Simulation summary

1. Cu3InSe4Ti in P-43m: r²SCAN cell volume per atom 24.2 Å^3/atom
2. rosiaite-type calcium metaantimonate: LDA cell volume per atom 13.2 Å^3/atom; vs lab value: volume = 13.27 Å³/atom (294 K, diffraction)
3. ordered Mg2Sn0.5Ge0.5O4 in F-43m: PBEsol cell volume per atom 10.7 Å^3/atom
4. B2NP in Amm2: r2SCAN+rVV10 cell volume per atom 12.4 Å^3/atom
5. FrNaH2 in P4/nmm: HSE06 cell volume per atom 23.6 Å^3/atom
6. FeOSe in P21/c: PBEsol cell volume per atom 11.6 Å^3/atom
7. CuNi in Pmma: r²SCAN cell volume per atom 10.9 Å^3/atom
8. O12Ta4TiV in Cm: r²SCAN cell volume per atom 11.6 Å^3/atom
9. MoS4Te2W2 in Cm: r2SCAN+D3(BJ) cell volume per atom 20.4 Å^3/atom
10. ordered Cd0.5Zn0.5S0.5Se0.5 in Pmn21: PBEsol cell volume per atom 23.4 Å^3/atom
11. ordered CdSi0.5Ge0.5P1.5As0.5 in P1: HSE06 cell volume per atom 22.5 Å^3/atom
12. Hf2ZrTiSe8 in P2: rev-vdW-DF2 cell volume per atom 24.1 Å^3/atom
13. CoCu2 in P2/m: MEAM (force field) cell volume per atom 11.7 Å^3/atom
14. Ag2BaGaSn in P4/nmm: r²SCAN cell volume per atom 25.2 Å^3/atom
15. AgCl7Rb2 in C2/m: HSE06 cell volume per atom 32.6 Å^3/atom
16. Al3Ge2Mn3Si in Fmm2: SevenNet-0 (machine-learned potential) cell volume per atom 13.1 Å^3/atom